First-principles data

formula, space group, case, functional, remark, result, measured
hexagonal ClInLiP, #187, -, RPBE, doubtful: it includes the strain energy of another functional's geometry, formation energy -0.37 eV per atom, -
tetragonal AgHf2, #139, +3% biaxial strain parallel to (001), GGA-PBEsol, -, lattice constant a 3.273 Å; lattice constant c 11.37 Å; density 12.67 g/cm³; mean distance to the nearest neighbour 2.971 Å; shortest distance from Ag to its first shell of neighbours 2.971 Å; longest distance from Ag to its first shell of neighbours 3.273 Å, -
Hf2S3Se3Ti, -, free-standing 2D crystal, GGA-PBE, -, mean distance to the nearest neighbour 2.539 Å; height between the outermost atoms 3.265 Å; lattice constant a 3.647 Å; lattice constant b 18.89 Å; mean distance from the Ti site to its 6 nearest neighbours 2.529 Å, -
L12 Fe3Pt, Pm-3m, -, LAK, -, volume 13.8 Å³ per atom, volume 14.49 Å³/atom (diffraction)